Calculated properties

BEEF-vdW predicts that C3H12GaN (R3m) (at 4 GPa) has a calculated energy band gap of 5.7 eV.
HSE06 hybrid DFT gives MgCdPbSnTe4 (P2/m) (on the lattice of MgZnPbSnTe4) a calculated energy band gap of 0.0 eV.
OFR2 predicts that MgZr2Pt9 (P4/mmm) has a DOS within ~0.4 eV of EF of 0.543 states/eV per atom.
DFT (PBEsol) predicts that TlCuTiSe3 (P21/m) has a cell volume per atom of 22 Å³ per atom.
BEEF-vdW predicts that Mg2Hg3SSe4 (R3m) has a formation energy from the elements of -0.6 eV/atom.
PET-OMat-S (machine-learned potential) gives KNi2IO6 (R3) (remark: not the ground state; without LO-TO splitting) a highest-frequency Γ mode without LO–TO splitting of 685 cm^-1.
BEEF-vdW predicts that BiF3 (P63/mmc) has an onset of the high-absorption region (α ≥ 10/μm) of 5.454 eV, an optical reflectivity at a wavelength of 589 nm of 11.19 %, a refractive index at 589 nm of 2.005, an extinction coefficient k at 589 nm of 0.000, a refractive index at 193 nm of 2.661 and an extinction coefficient k at 193 nm of 1.450. Experiment gives BiF3 (phase not stated) a refractive index of 1.74 (at 589 nm).
PET-OMAD-S (machine-learned potential) gives AgBiTe2 (R-3m) (started as P-3m1) a total energy with respect to the R3m structure of -178.6 meV/atom.
DFT (PBEsol) predicts that Sr2Pd4As3 (I-4m2) has a cell volume per atom of 20 Å³ per atom.
HSE06 hybrid DFT gives MgCd3ZnS3Se2 (Cm) (Cm order with 42% unlike pairs) an E − E(Cm order, 37% unlike pairs) of -10.92 meV/atom.
rVV10 predicts that C10H14O4Pt (P-1) (at 4 GPa) (remark: doubtful: the cell isn't fully relaxed) has a cell volume per atom of 8 Å³ per atom. Experiment gives C10H14O4Pt (P-1) at ambient pressure a volume of 9.54 Å³/atom (200 K, diffraction).
HSE06 hybrid DFT gives CuGaSi2O6 (R3) (at 10 GPa) a cell volume per atom of 9 Å³ per atom.
DFT (PBEsol) gives FeCo5Pd (R3m) (-2.4% uniaxial strain along [11-20], other dimensions held) an avg. NN distance rNN of 2.431 Å, a shortest Co nearest-neighbour distance of 2.405 Å and a longest Co bond length in the first coordination shell of 2.637 Å.
r2SCAN+D3(BJ) gives V2ReS4Se2 (P3m1) a DOS within ~0.2 eV of EF of 0.461 states/eV per atom, a spin polarization ratio near the Fermi energy of -22.87 % and a largest on-site spin moment of 0.968 μ_B.
HISS gives NiAs-type BeSe (at 6 GPa) a cell volume per atom of 14 Å³ per atom.
vdW-DF-C09 predicts that Ba2IrPtIn4 (Amm2) (remark: doubtful: it includes the strain energy of another functional's geometry) has a formation energy from the elements of -0.5 eV/atom.
vdW-DF-cx gives Zr2Ta2C3 (C2/m) (at 4.5 GPa) a DOS within ~0.2 eV of EF of 0.287 states/eV per atom.
PET-OMAD-S (machine-learned potential) gives WO3 (P-421m) a cell volume per atom of 14 Å³ per atom. Measurements on WO3 (P21/c) find a volume of 13.22 Å³/atom (diffraction).
r2SCAN meta-GGA predicts that TiRu3Al5 (Imm2) (at 7.5 GPa) has a DOS within ~0.2 eV of EF of 0.384 states/eV per atom.
BLYP+D3(BJ) gives Cd6S5Se (R3m) an electron effective mass of 0.11 m0.
GAM gives SrVF6 (R-3m) (on the lattice of BaVF6) a magnetization M of 0.1 μB per atom.
HISS gives TiNb3S4Se4 (P3m1) (at 1.5 GPa) a calculated energy band gap of 0.0 eV.
rVV10 predicts that C9H3Br2NO2S (C2/c) has a B0 of 14 GPa.
HSE06+D3(BJ) predicts that C6H6BrN (P21/m) (at 3 GPa) has a calculated energy band gap of 4.6 eV.